First-principles data

Calculations on AlBN$_2$ (space group P3m1) (+2.4% isotropic strain within the (10-10) plane) with GGA-PBEsol yield a bulk modulus of 217 GPa.
With GGA-PBEsol, we obtain for Al$_2$NP (space group P-4m2) a bulk modulus of 125 GPa.
Calculations on ClF$_3$Na$_4$ (space group Pm-3m) with GGA-PBEsol yield a bulk modulus of 37 GPa.
Calculations on body-centered cubic elemental sodium (bcc starting configuration) with PET-OMAD-S (machine-learned potential) yield a bulk modulus of 8 GPa. When it is measured, the bulk modulus is 6.7 GPa (from measured elastic constants).
Calculations on C$_2$SiTi (space group P3m1) with GGA-PBEsol yield a bulk modulus of 180 GPa.
With PET-OMAD-S (machine-learned potential), we obtain for layered LiRhO2 (space group R-3m) a bulk modulus of 121 GPa.
With GGA-PBEsol, we obtain for ordered ZnSe$_{0.5}$Te$_{0.5}$ (space group P-4m2) (-3.6% isotropic strain within the (001) plane) a bulk modulus of 66 GPa.
With PET-OMAD-S (machine-learned potential), we obtain for As$_2$CaRu$_2$ (space group I4/mmm) a bulk modulus of 103 GPa.
With GGA-PBEsol, we obtain for L12 scandium trialuminide (space group Pm-3m) a bulk modulus of 92 GPa. Experiment gives it a bulk modulus of 91.5 GPa (L12 ordered cubic, 298 K).
Calculations on ClO$_3$Rb (space group R3m) with r²SCAN yield a bulk modulus of 22 GPa.
With MACE-MPA-0 (machine-learned potential), we obtain for Ge$_2$LaSi$_2$ (space group P-3m1) a bulk modulus of 63 GPa.
Calculations on Cu$_2$ScY (space group Fm-3m) with GGA-PBE yield a bulk modulus of 79 GPa.
Calculations on ZnSiN2 (space group R-3m) (+2% biaxial strain in the (11-20) plane) with GGA-PBEsol yield a bulk modulus of 217 GPa.
With GGA-PBEsol, we obtain for AlN$_2$V (space group P-4m2) a bulk modulus of 177 GPa.
With GGA-PBEsol, we obtain for CaGaGeH (space group P3m1) a bulk modulus of 56 GPa.
Calculations on HfTiC2 (space group P4/mmm) with PET-OMat-S (machine-learned potential) yield a bulk modulus of 233 GPa.
Calculations on ordered Sr$_{0.25}$Ca$_{0.75}$F$_2$ (space group Pm-3m) with GGA-PBEsol yield a bulk modulus of 84 GPa.
With GGA-PBEsol, we obtain for cubic dilithium sulfide (+2.4% isotropic strain within the (111) plane) a bulk modulus of 36 GPa. Experimentally, unstrained Li2S (Fm-3m) has a bulk modulus of 52 GPa.
Calculations on fcc rhenium with SevenNet-l3i5 (machine-learned potential) yield a bulk modulus of 368 GPa. As measured, Re (hcp, P63/mmc) has a bulk modulus of 364.6 GPa (298 K).
With PET-OMAD-S (machine-learned potential), we obtain for LaNi2P2 (space group I4/mmm) a bulk modulus of 120 GPa.
Calculations on ordered Sn$_{0.25}$Si$_{0.75}$O$_2$ (space group Immm) with GGA-PBEsol yield a bulk modulus of 256 GPa.
With GGA-PBEsol, we obtain for BeCu$_3$Zn$_2$ (space group P-3m1) a bulk modulus of 143 GPa.
With GGA-PBEsol, we obtain for hcp hafnium metal (space group P6$_3$/mmc) (at 4.5 GPa) a bulk modulus of 130 GPa. Measurements on Hf (P63/mmc) at ambient pressure find a bulk modulus of 110.4 GPa (295 K, ultrasonic interferometry).
Calculations on zircon-type LuPO4 (space group I41/amd) with GGA-PBEsol yield a bulk modulus of 157 GPa. Experimentally, it has a bulk modulus of 169.3 GPa (Hill average of elastic constants measured by Brillouin scattering).
Calculations on rock-salt zinc monoxide with GGA-PBEsol yield a bulk modulus of 189 GPa. In the lab, it shows a bulk modulus of 191 GPa (powder, 300 K, X-ray P-V-T Birch-Murnaghan fit).
With r²SCAN, we obtain for C$_2$NNbTi$_2$ (space group I4mm) a bulk modulus of 288 GPa.
With GGA-PBEsol, we obtain for In2BP3 (space group I-4m2) a bulk modulus of 86 GPa.
Calculations on RhCuAl2 (space group P4/mmm) with PET-OMAD-S (machine-learned potential) yield a bulk modulus of 153 GPa.
With PET-OMAD-S (machine-learned potential), we obtain for zinc-blende gallium monophosphide (at 2 GPa) a bulk modulus of 87 GPa. In experiments on GaP (zinc blende, F-43m) at ambient pressure, the bulk modulus is 87.5 GPa (single crystal, single-crystal XRD in diamond anvil cell).
Calculations on NiSc (space group Pm-3m) (at 12 GPa) with GGA-PBEsol yield a bulk modulus of 165 GPa.
With GGA-PBEsol, we obtain for orthorhombic iron diselenide a bulk modulus of 139 GPa. As measured, FeSe2 (Pnnm) has a bulk modulus of 114.1 GPa (marcasite, single crystal, 298 K, third-order Birch-Murnaghan fit, K0' fixed at 4.6, single-crystal X-ray diffraction).
With PET-OMAD-S (machine-learned potential), we obtain for diruthenium phosphide (space group Fm-3m) a bulk modulus of 228 GPa.